crystal  symmetry  case  functional  remark  result  lab value
wurtzite AlN  P63mc  -  PBEsol  -  density 3.248 g/cm³; mean distance to the nearest neighbour 1.893 Å; lattice constant a 3.115 Å; lattice constant c 4.989 Å; mean distance from the N site to its 4 nearest neighbours 1.896 Å  density = 3.3 g/cm³ (ceramic, 99% purity), a = 3.11, c = 4.982 Å (fully relaxed)
MgZn4O5  I-4  -  rigid-ion Morse (force field)  -  elastic constant C44 66.46 GPa  -
rhombohedral WLa2S6  R-3  pressurized to 1.5 GPa  PBE  -  calculated band gap 0.00 eV  -
rhombohedral Ti2BiLiO6  R3  +1.5% isotropic strain within the (0001) plane  PBE  -  hole mass (harmonic mean over directions) 2.038 m_e  -
orthorhombic MgCdSSe  Pmm2  -  PBEsol  -  bulk modulus 54 GPa  -
hexagonal Pd3Ir  P-6m2  at the lattice parameters of IrRh3  PBE  -  density of states at the Fermi level 1.639 states/eV per atom  -
VPtS2Se2  C2/m  -  PBE+D3(BJ)  -  volume 18.8 Å³/atom  -
monoclinic ordered Ge0.25Si0.75O2  C2  -  r²SCAN  -  shortest distance from O to its first shell of neighbours 1.611 Å; longest distance from O to its first shell of neighbours 1.739 Å  -
tetragonal ordered Mg0.25Zn0.75O  I-42m  +1.5% isotropic strain within the (001) plane  PET-OMAD-S (machine-learned potential)  -  volume 11.9 Å³/atom  -
rhombohedral FeInO3  R-3c  -  PBEsol  -  energy of formation -1.35 eV/atom  -
cubic perovskite KMgF3  Pm-3m  +1% biaxial strain in the (110) plane, other dimensions held  PBE  -  energy relative to the unstrained cell 0.821 meV/atom; mean in-plane stress, positive in tension 1.569 GPa  -
cubic ReCdSr2O6  Fm-3m  -  PBEsol  -  volume 13.8 Å³/atom  -
orthorhombic Ga3PAs2  Pmm2  -  PBEsol  -  energy relative to the Pmn21 order 0.635 meV/atom  -
tetragonal TiZrBa2O6  P4/mmm  -1% isotropic strain within the (001) plane  PBE  doubtful  hole mass (harmonic mean over directions) 1.290 m_e  -
Mo2Se3Te  Imm2  -3% biaxial strain in the (010) plane  r2SCAN+rVV10  -  calculated smallest direct gap 0.985 eV  Mo2Se3Te (alloy, P63/mmc): optical gap = 1.42 eV (1 layer, photoluminescence peak)
hexagonal GaZn5Eu  P63/mmc  -  PBE+U  -  largest spin moment on one atom 6.740 μB  -
Li3AgB4C4  P2/m  -  PBE  -  lattice constant a 4.801 Å; lattice constant b 2.770 Å; lattice constant c 7.590 Å; density 3.621 g/cm³; mean distance to the nearest neighbour 1.870 Å; β of the conventional cell 91.87 °  -
orthorhombic PtRhO4  Cmmm  +1.5% axial strain along [010] at fixed cross-section  LDA  doubtful: the average over energy may be far from the value at the Fermi level itself, and can even change the other way  density of states within about 0.2 eV of the Fermi level 0.677 states/eV per atom  -
ZrNCl  -  free-standing 2D crystal, isotropic in-plane strain of -2.4%  WC  -  ionization energy 6.14 eV  -
tetragonal ordered Cd0.5Zn0.5Se  P-4m2  -  PET-MAD-S 1.6 (machine-learned potential)  -  shear modulus (Hill average) 21.39 GPa; Young's modulus (Hill average) 56.68 GPa; elastic constant C11 86.81 GPa; elastic constant C12 27.33 GPa; elastic constant C13 45.94 GPa; elastic constant C33 74.61 GPa  -
orthorhombic ordered Si0.5Ge0.5  Pmma  uniaxially strained by -0.8% along [001]  GFN1-xTB (tight binding)  -  lowest optical phonon at the zone centre (negative if imaginary) 82.63 cm⁻¹  -
normal spinel TiMg2O4  Fd-3m  -  PBEsol  -  volume 10.5 Å³/atom  -
hexagonal Li3As  P63/mmc  -  PBEsol  -  volume 15.7 Å³/atom  volume = 16.27 Å³/atom (diffraction)
Zr2HfSe5Te  -  free-standing 2D crystal  PBE  -  electron affinity 4.98 eV  -
TaSF2  P4/mmm  +1% biaxial strain in the (001) plane  r²SCAN  -  density of states within about 0.2 eV of the Fermi level 0.478 states/eV per atom; mean Fermi velocity 4.927 10⁵ m/s  -
tetragonal TiHfPb2O6  P4/mmm  -  HSE06  -  calculated smallest direct gap 2.855 eV  -
rhombohedral Ga4InN2Sb3  R3m  -  PBEsol  -  volume 22.1 Å³/atom  -
CdF2  P42/mnm  -  PBE  -  calculated smallest direct gap 2.917 eV  CdF2 (Fm-3m): smallest direct gap = 8.7 eV
trigonal TiHfSSe3  P3m1  uniaxially strained by +0.75% along [11-20]  PBE+D3(BJ)  -  lattice constant a 3.580 Å; lattice constant c 11.78 Å; density 6.267 g/cm³; mean distance to the nearest neighbour 2.560 Å; shortest distance from Hf to its first shell of neighbours 2.519 Å; longest distance from Hf to its first shell of neighbours 2.657 Å  -
orthorhombic ordered InP0.75As0.25  Amm2  uniaxially strained by +2% along [001]  GFN1-xTB (tight binding)  -  energy relative to the unstrained cell 1.439 meV/atom; uniaxial stress, positive in tension 0.872 GPa  -
HfZrWC  P-6m2  -  MACE-MPA-0 (machine-learned potential)  -  energy of formation -0.28 eV/atom  -
monoclinic Zn2SnCaO4  C2/m  -  SevenNet-l3i5 (machine-learned potential)  -  bulk modulus 82 GPa  -